1. Au2AlSn (space group No. 187), -0.75% uniaxial strain along [0001]: PW91 average volume per atom 21.3 Å^3/atom
2. stannite Cu2MnSnSe4 (space group I-42m), +3.6% shear strain between [001] and [100]: DFT-PBEsol mean nearest-neighbour (NN) spacing 2.422 Å, shortest Sn–neighbor distance in the first coordination shell 2.600 Å, first-shell Sn bond distance (max.) 2.616 Å
3. β-Na3SbS4, at 0.5 GPa: PET-MAD-S 1.6 (machine-learned potential) average volume per atom 22.5 Å^3/atom; vs measured: Na3SbS4 (P-421c) at ambient pressure: volume 23.39 Å³/atom (diffraction)
4. InAlAsSb (space group No. 25): DFT-PBE (remark: doubtful: it includes the strain energy of another functional's geometry) ΔE_f 0.09 eV/atom
5. Zn3In2Si3N8 (space group No. 6), -0.5% uniaxial strain along [100]: DFT (LDA) electron band mass 0.25 m_e
6. Al2SeS, sheet: DFT-HSE06 calculated direct gap E_g,dir 2.876 eV
7. Ti2NBr (space group Pmm2), +0.75% biaxial strain in the (001) plane: MACE-MPA-0 (machine-learned potential) E_strain 0.938 meV atom⁻¹, mean biaxial stress (tension positive) 1.369 GPa
8. cubic perovskite SrCoO3 (space group Pm-3m): DFT-PBE net magnetic moment μ 0.51 μ_B/atom; vs measured: saturation moment per atom 0.5 μB (cubic perovskite)
9. MoReS4 (space group No. 187), at 1 GPa: rev-vdW-DF2 average volume per atom 17.3 Å^3/atom
10. Au2In6Sn (space group P-3m1), P3m1 order with 33% unlike pairs: DFT-r2SCAN density ρ 8.597 g/cm^3, mean nearest-neighbour (NN) spacing 2.861 Å, lattice constant a 4.706 Å, c-axis length 24.20 Å
11. TiNb5W2C4 (space group No. 6): rSCAN DOS within ~0.4 eV of E_F 0.385 states/eV per atom
12. Al3GaO6 (space group Cm), -4.5% biaxial strain in the (010) plane, other dimensions held: DFT-r2SCAN E_strain 65.80 meV atom⁻¹, mean biaxial stress (tension positive) -26.37 GPa
13. Zn2CrMn2O8 (space group Pmn21): PBE+U net magnetic moment μ 0.61 μ_B/atom
14. Na3Cr3GeO8 (space group No. 10), -1% uniaxial strain along [010]: DFT-PBEsol average volume per atom 10.6 Å^3/atom
15. Zn3P2O8 (space group No. 15), +2.4% uniaxial strain along [010]: GLLB-SC calculated direct gap E_g,dir 6.282 eV
16. WSnS4 (space group No. 187), +2.4% biaxial strain in the (0001) plane: PBE+D3(BJ) lattice constant a 3.442 Å, c-axis length 11.87 Å, density ρ 5.873 g/cm^3, mean nearest-neighbour (NN) spacing 2.525 Å, shortest S–neighbor distance in the first coordination shell 2.480 Å, first-shell S bond distance (max.) 2.571 Å